DFT results

HSE06@PBE run on Ca₃GeS [Imma], -1.5% uniaxial strain along [010] finished: calculated smallest direct gap = 1.175 eV
HSE run on ordered Mo₀.₅W₀.₅S₂ [P6̄m2], +1% biaxial strain in the (0001) plane, other dimensions held finished: calculated smallest direct gap = 1.870 eV [experimental value: unstrained Mo0.5W0.5S2 (alloy, P63/mmc): smallest direct gap 1.92 eV (80 K, reflectance)]
GGA-PBEsol run on ordered Cd₀.₂₅Zn₀.₇₅Se [P4̄3m], +1.6% biaxial strain in the (001) plane finished: calculated smallest direct gap = 0.858 eV [experimental value: Cd0.25Zn0.75Se (alloy, F-43m): band gap 2.46 eV (film, 15 K, photoluminescence)]
PBE+D3(BJ) run on I-aurous bromide, +3% biaxial strain in the (001) plane, other dimensions held finished: calculated smallest direct gap = 1.823 eV
HSEsol run on ordered Hg₀.₅Zn₀.₅S [R3m] finished: calculated smallest direct gap = 1.354 eV
r²SCAN run on GaSr₃N₃ [P6₃/m] finished: calculated smallest direct gap = 1.023 eV
LDA run on beta-trisilicon tetranitride [P6₃/m] finished: calculated smallest direct gap = 4.349 eV [experimental value: Si3N4 (Fd-3m): band gap 5.05 eV]
HSE06@PBE run on Zn₃Cs₂N₂Te [P6/mmm] finished: calculated smallest direct gap = 0.979 eV
HSE run on Sr3V2O8 [R-3m], +1.2% uniaxial strain along [0001] finished: calculated smallest direct gap = 5.415 eV [experimental value: unstrained Sr3V2O8 (rhombohedral, R-3m): optical gap 3.85 eV (fundamental absorption boundary, optical absorption)]
GGA-PBEsol run on LaYAl2O6 [R32], +1.6% biaxial strain in the (0001) plane, other dimensions held finished: calculated smallest direct gap = 4.562 eV
LDA run on Sn3ZnO4 [P4mm] finished: calculated smallest direct gap = 1.146 eV
PBE0@PBE run on BiNbLi₂O₆ [R3], -1% biaxial strain in the (0001) plane finished: calculated smallest direct gap = 3.746 eV